DFT results

crystal & space group & system & lab value & theory & remark & result \\
\hline
HfSnGe$_{2}$O$_{7}$ & C2, no. 5 & Ga at the Ge position (GaGe), doped with 25% gallium & - & HSE06 & - & calculated widest gap near the Fermi level 1.873 eV; calculated gap between filled and empty levels 0.696 eV; net spin moment of the cell 1 μB; largest spin moment on one atom 0.233 μB \\
TaFeGe & P-62m & (10-10) surface, 16.1 Å film & - & SevenNet-0 (machine-learned potential) & - & surface energy 2.22 J/m² \\
PtZrSe$_{4}$ & C2/m, no. 12 & nanosheet, 1 layer thick & - & r2SCAN+D3(BJ) & - & ionization potential 5.56 eV \\
Ba2SiGeTe6 & P1 & - & - & r²SCAN & - & volume 38.1 Å³ per atom \\
cuprite Cu$_{2}$O & - & Sb at the Cu position (SbCu), 1-in-16 replacement & - & LDA & - & largest spin moment on one atom 0.001 μB \\
Pt$_{2}$Ta & Pnma, no. 62 & (001) face, film thickness 17.0 Å & - & HSE06 & doubtful: it includes the strain energy of another functional's geometry & surface energy 2.19 J/m² \\
CuK$_{3}$C$_{4}$N$_{4}$ & R3c, no. 161 & B at the C position (BC) (2-fold site), 1-in-8 replacement & - & r2SCAN+D3(BJ) & - & net spin moment of the cell 1 μB; largest spin moment on one atom 0.193 μB \\
MnCr$_{5}$ & C2/m, no. 12 & (110) face, film thickness 10.6 Å & - & PBEsol & - & surface energy 3.81 J/m² \\
LuFrS$_{2}$ & - & (11$\bar{2}$0)-oriented film, film thickness ~8 Å, plane indexed on the ordered lattice, Cs replacing the outermost Fr atoms & - & SG4 & - & electron affinity 1.70 eV \\
W$_{2}$O$_{3}$I$_{4}$ & C2/m, no. 12 & nanosheet, 1 layer thick & - & r2SCAN+rVV10 & - & mean distance to the nearest neighbour 2.260 Å; height between the outermost atoms 5.448 Å; lattice constant a 7.492 Å; lattice constant b 15.01 Å \\
Ag$_{2}$CaSe$_{2}$ & P$\bar{3}$m1, no. 164 & (11$\bar{2}$0) face, film thickness 4.3 Å & - & HSE06 & - & mean distance to the nearest neighbour 2.659 Å; distance between the film's outermost nuclei 2.459 Å; shortest distance between two atoms 2.611 Å \\
Sc$_{2}$S$_{3}$ & Fddd, no. 70 & - & band gap = 2.53 eV (powder, diffuse reflection spectroscopy) & HSE06 & - & calculated widest gap near the Fermi level 1.993 eV; calculated gap between filled and empty levels 1.993 eV \\